DFT results

formula  space group  case  expt.  method  remark  result
Sc3C2F  P-3m1  P-3m1 order with 17% unlike pairs  -  DFT-LDA  doubtful: it includes the strain energy of another functional's geometry  E_form -1.11 eV per atom
hexagonal FeCo₃  P6̄m2  -  -  DFT (PBE)  -  N(E) within ~0.2 eV of E_F 0.990 states/eV per atom; average Fermi velocity 2.686 10⁵ m/s; DOS spin polarization near E_F -63.17 %; max. atomic spin moment m_s 2.439 Bohr magnetons; directionally averaged bare plasma frequency 5.444 eV; ħω_p,ab 5.684 eV
rock-salt TiN  Fm-3m  -3% uniaxial strain along [001]  unstrained TiN (Fm-3m): volume = 9.49 Å³/atom (diffraction)  PET-OMat-S (machine-learned potential)  -  average volume per atom 9.5 Å^3/atom
NaSbO2  P4mm  -2% biaxial strain in the (110) plane  -  DFT (PBEsol)  doubtful  mean in-plane stress (negative in compression) -2.794 GPa
monoclinic ordered Mg₀.₅Cd₀.₂₅Hg₀.₂₅Te  Cm  -  -  DFT (PBEsol)  -  m_h* (harmonic average over directions) 0.235 m_e
orthorhombic Te  Cmmm  -  -  SCAN  -  N(E) within ~0.4 eV of E_F 0.560 states/eV per atom
Hf4Pt3NiGe4  R3m  on the lattice of Ti4Pt3NiGe4  -  r2SCAN meta-GGA  -  calculated energy gap 0.97 eV
alpha-Si₃N₄  P31c  -  Si3N4 (amorphous): electron mass = 0.5 m_e (film, approximate value)  GFN1-xTB (tight binding)  -  conduction-band effective mass 0.88 m_e
Sn4PbS3Te2  R3m  -  -  RPBE  doubtful: it includes the strain energy of another functional's geometry  E_form -0.32 eV per atom
cubic MnFe₃  Pm3̄m  -  -  MEAM (force field)  -  bulk modulus B 164 GPa
Hf2SSe2Te  Cm  -  -  PBE+D3(BJ)  -  lattice parameter along the a axis 25.64 Å; b 3.732 Å; lattice parameter c 6.452 Å; crystallographic density D_x 7.451 g cm⁻³; mean distance to the closest neighbouring atom 2.653 Å; ∠(a, c) of the conventional cell 103.1 degrees
MnFePtPd  Pmmm  on the lattice of MnFePtNi  -  DFT (PBEsol)  -  mean distance to the closest neighbouring atom 2.581 Å; average distance from the Pd site to its 12 nearest neighbors 2.588 Å